crystal	symmetry	system	experimental value	method	remark	calculated smallest direct gap [eV]
SrTiO3	R3m, No. 160	+2.25% biaxial strain in the (11-20) plane	unstrained SrTiO3 (cubic perovskite, Pm-3m): smallest direct gap 3.77 eV (single crystal, 300 K, spectroscopic ellipsometry)	r2SCANh	doubtful: the cells may differ in a second way, such as a distortion that only some of them made, so their differences needn't come from the stated change	4.063
cubic perovskite KNbO3	-	-0.75% biaxial strain in the (110) plane	-	HSE06@PBE	-	3.977
FeSeS	Pmn21	-1.2% biaxial strain in the (100) plane	-	TPSS	-	1.278
TiSiO4	P-3m1, No. 164	-	-	LDA	-	3.181
Ba4Ti3O10	Cmce, No. 64	at 6 GPa	-	PBEsol	-	1.927
zincblende AlN	-	-	AlN (F-43m): smallest direct gap 5.93 eV (film, spectroscopic ellipsometry)	LDA	-	4.667
ZnSiO3	Ibam, No. 72	-	-	PBE	-	3.539
ZnTe	P6422, No. 181	+1.5% biaxial strain in the (0001) plane	unstrained ZnTe (F-43m): band gap 2.26 eV (bulk)	HSE06@PBE	-	0.981